Computed values

- PrNi$_{2}$B$_{2}$C (space group I4/mmm), biaxial ε$_{∥}$ = +1.2%, (110) plane: PBEsol (remark: doubtful: the cells may be in different spin or electronic states, so their differences needn't come from the stated change) density of states within about 0.2 eV of the Fermi energy 1.590 states/eV per atom, spin polarisation in the vicinity of the Fermi level 70.64 %, maximum spin magnetic moment on a single atom 1.740 Bohr magnetons, energy relative to the unstrained structure 2.199 meV per atom
- Pb$_{2}$NbZrO$_{6}$ (space group P4/mmm): PBE density of states within about 0.2 eV of the Fermi energy 0.363 states/eV per atom
- ordered NbAs$_{0.5}$P$_{0.5}$ (space group Imm2): PBEsol density of states within about 0.2 eV of the Fermi energy 0.168 states/eV per atom
- half-Heusler NiMnSb (space group F$\bar{4}$3m): PBEsol density of states within about 0.2 eV of the Fermi energy 0.242 states/eV per atom, avg. Fermi velocity v$_{F}$ 8.143 10⁵ m/s, spin polarisation in the vicinity of the Fermi level 93.49 %, maximum spin magnetic moment on a single atom 3.614 Bohr magnetons, direction-averaged Drude plasma frequency 5.205 eV, orientation-averaged ρλ product 15.43 10⁻¹⁶ Ω m² [experiment: ordered moment 3.79 μB (for Mn, at 15 K, by polarised neutron scattering); NiMnSb (F-43m): plasma energy 4.46 eV (film, 300 K, IR reflectance)]
- MnP-type VAs: PBEsol density of states within about 0.2 eV of the Fermi energy 0.564 states/eV per atom
- Al4NPSb2 (space group R3m): revTPSS density of states within about 0.2 eV of the Fermi energy 0.130 states/eV per atom
- MoGeSi (space group Cmmm), +2.4% uniaxial strain along [001], other dimensions held: optB88-vdW density of states within about 0.2 eV of the Fermi energy 0.146 states/eV per atom
- La$_{2}$Co$_{3}$ (space group Cmce), +1% [100] uniaxial strain: r²SCAN density of states within about 0.2 eV of the Fermi energy 0.870 states/eV per atom, spin polarisation in the vicinity of the Fermi level -24.54 %, maximum spin magnetic moment on a single atom 1.610 Bohr magnetons [experiment: unstrained La2Co3 (Cmce): ordered moment 0.35 μB (powder, for Co, neutron diffraction)]
- ordered Sn$_{0.5}$Ge$_{0.5}$ (space group Imm2): LDA density of states within about 0.2 eV of the Fermi energy 0.125 states/eV per atom
- WReSSe3, sheet, +1.5% biaxial strain in its plane: WC density of states within about 0.2 eV of the Fermi energy 0.475 states/eV per atom, energy relative to the unstrained structure 5.174 meV per atom, average in-plane stress (tensile positive) 1.654 N/m
- Cd$_{5}$Ga$_{3}$ (space group Pmmm): PBEsol density of states within about 0.2 eV of the Fermi energy 0.377 states/eV per atom
- TiVSi$_{4}$ (space group Amm2): PBE density of states within about 0.2 eV of the Fermi energy 0.532 states/eV per atom
- FePtNi (space group P3m1), -0.5% biaxial strain in the (0001) plane: WC density of states within about 0.2 eV of the Fermi energy 0.873 states/eV per atom, avg. Fermi velocity v$_{F}$ 4.028 10⁵ m/s, spin polarisation in the vicinity of the Fermi level -57.13 %, maximum spin magnetic moment on a single atom 2.820 Bohr magnetons
- Cu$_{5}$Ni$_{2}$Pt (space group Pm), under 6 GPa: PBEsol density of states within about 0.2 eV of the Fermi energy 0.667 states/eV per atom
- Ga2PSb (space group R-3m): PBEsol density of states within about 0.2 eV of the Fermi energy 0.421 states/eV per atom, avg. Fermi velocity v$_{F}$ 9.586 10⁵ m/s
- SbNbSe$_{2}$Te$_{2}$ (space group P$\bar{6}$m2): PBEsol density of states within about 0.2 eV of the Fermi energy 0.662 states/eV per atom